GGA-PBEsol gives the InPd2Sb(100) surface in Pmn21, no. 31 (3.9 Å film) a density of states N(E) averaged over approximately EF ± 0.2 eV of 0.679 states/eV per atom.
GGA-PBEsol predicts that the gamma′-Ni3Ti(111) surface (6.2 Å film) has a density of states N(E) averaged over approximately EF ± 0.2 eV of 0.948 states/eV per atom.
PET-OMAD-S (machine-learned potential) gives the ZrNF(001) surface in P21/c, no. 14 (10.6 Å film) a surface formation energy of 2.14 J m-2.
r²SCAN predicts that a neutral W-on-Nb antisite defect (W_Nb) in WNbC2 in P-6m2, no. 187 (32-atom cell) has an average outward relaxation of the first-neighbor shell around the defect of -0.031 Å and a greatest distance moved by any host atom of 0.069 Å.
MACE-MPA-0 (machine-learned potential) gives the GaInP2(11-20) surface in P3m1, no. 156 (6.1 Å film) a surface formation energy of 0.52 J m-2.
MACE-MPA-0 (machine-learned potential) predicts that Al substituting for Zn (site 3 of 4) in MgZn2S3 in R3m (1 in 16) has a ΔE_sub of -0.46 eV.
MS2 predicts that TiW4Ru5 in P4/mmm has a density of states N(E) averaged over approximately EF ± 0.4 eV of 0.822 states/eV per atom.
LDA predicts that a neutral Ga-on-Sb antisite (site 2 of 2) in Ga3PSb2 in P3m1 (24-atom cell, from the pure elements) (remark: doubtful: it includes the strain energy of another functional's geometry) has a defect formation enthalpy ΔHf of 0.96 eV.
When undoped Ta2O5 (Amm2) is measured, the band gap is 4.0 eV (powder, diffuse reflectance). HSE06@PBE predicts that a neutral vacant O site (Va_O) (site 1 of 3) in Ta2O5 in C2/m, no. 12 (28-atom cell) has a computed widest DOS gap near the Fermi level EF of 3.233 eV and a computed HOMO-LUMO gap of 1.817 eV.
SCAN predicts that the AlIn2Sb3(11-20) surface in P3m1, no. 156 (9.1 Å film) (remark: doubtful: it includes the strain energy of another functional's geometry) has a surface formation energy of 0.48 J m-2.
r²SCAN gives a free-standing 2D crystal of MoSeTe in R3m, no. 160 (4 layers) (remark: doubtful) a work function of 5.55 eV.
GGA-PBEsol predicts that BAlN2 in Pmn21, no. 31 has a formation energy from the elements of -1.16 eV/atom.